compound	space group	system	method	remark	result	observed
PdPt2Co3O6	C2/m	at 16 GPa	PBEsol	-	cell volume per atom 9.5 Å3/atom	-
ordered InSbS1.5Te1.5	#8	-	LDA	-	calculated Eg (direct) 0.498 eV	-
MoPb2	#180	-	PBE	without LO-TO splitting	highest Γ-point phonon frequency 147 cm⁻¹	-
TlIn2P3	#119	-	PET-OMat-S (machine-learned potential)	-	formation energy per atom -0.08 eV/atom	-
Hg3Zn2S3Se2	Cm	-	r2SCAN	doubtful	formation energy per atom -0.48 eV/atom	-
MgZn2Se3	#44	+1.5% uniaxial strain parallel to [001]	PBEsol	-	conduction-band effective mass 0.12 mₑ	-
ordered LiTa0.5Nb0.5O3	#146	-	r2SCAN	-	calculated VBM–CBM gap 3.93 eV	-
Fe2Pt3Ni3	#65	-	WC	-	calculated VBM–CBM gap 0.00 eV	-
ZrVF6	#225	-	PBE	-	cell volume per atom 17.1 Å3/atom	volume 16.74 Å³/atom (diffraction)
Li2VNbO6	#148	-	PBEsol	-	isotropic shear modulus μ (Hill approximation) 103.3 GPa; modulus of elasticity (Hill average) 252.0 GPa; single-crystal elastic constant C11 288.2 GPa; single-crystal elastic constant C12 58.19 GPa; single-crystal elastic constant C13 91.59 GPa	-
ordered In0.5Ga1.5O3	#8	under 4.5 GPa pressure	PBEsol	-	cell parameter a 11.18 Å; lattice parameter b 3.069 Å; c lattice constant 6.442 Å; calculated density 6.545 g/cm^3; mean nearest-neighbour (NN) spacing 1.913 Å; minimum first-shell distance around Ga 1.802 Å	-
CGeSi4	Imm2	+1.5% uniaxial strain along [100]	GFN1-xTB (tight binding)	-	DOS within ~0.2 eV of EF 0.038 states/eV per atom; E_strain 1.924 meV/atom; longitudinal stress in uniaxial tension (+) or compression (−) 2.298 GPa	-
In5GaAl2N8	Cm	-2.4% biaxial strain in the (001) plane	HSE06@PBE	-	calculated VBM–CBM gap 1.59 eV	-
marcasite-type OsSb2	-	+2% uniaxial strain parallel to [100]	PBEsol	without LO-TO splitting	highest Γ-point phonon frequency 231 cm⁻¹	-
SnGeSi12	#160	-	PET-MAD-S 1.6 (machine-learned potential)	-	bulk elastic modulus 81 GPa	-
ordered Ge0.5Si0.5O2	#65	lattice fixed to that of SnSiO4	revPBE	-	calculated VBM–CBM gap 1.18 eV	-
ordered Nb0.75Ta0.25O2	#21	under 8 GPa pressure	r2SCAN	-	cell parameter a 5.639 Å; lattice parameter b 8.615 Å; c lattice constant 5.653 Å; calculated density 7.107 g/cm^3; mean nearest-neighbour (NN) spacing 1.978 Å; minimum first-shell distance around O 1.944 Å	-
cubic antiperovskite Na3OCl	-	(111) plane strained biaxially by +1%	PBEsol	without LO-TO splitting	highest Γ-point phonon frequency 400 cm⁻¹	-
KLaNb2O6	#123	-	PBE	-	calculated density 5.722 g/cm^3; mean nearest-neighbour (NN) spacing 2.183 Å; cell parameter a 4.071 Å; c lattice constant 8.052 Å; ⟨dNN⟩ (Nb site, 6-fold coordination) 2.032 Å	-
LiNiSnO4	#74	-	r2SCAN	-	largest local magnetic moment (spin contribution) 0.920 Bohr magnetons	-
ThGeSe	I4/mmm	-	PET-MAD-S 1.6 (machine-learned potential)	-	single-crystal elastic constant C44 61.11 GPa; νH 0.248; vL (polycrystal) 4.324 km s⁻¹; isotropic aggregate VS 2.504 km s⁻¹; Debye characteristic temperature from elastic data 285.8 K	-
Au3Se2	#113	-	PBEsol	-	cell volume per atom 21.8 Å3/atom	-
VZrC2	#123	-	MACE-MPA-0 (machine-learned potential)	-	cell volume per atom 11.1 Å3/atom	-
SnSSe	#11	(100) plane strained biaxially by +1.6%	LDA	-	calculated VBM–CBM gap 0.46 eV	SnSSe (alloy, P-3m1): band gap 1.59 eV (nanostructure, diffuse reflectance)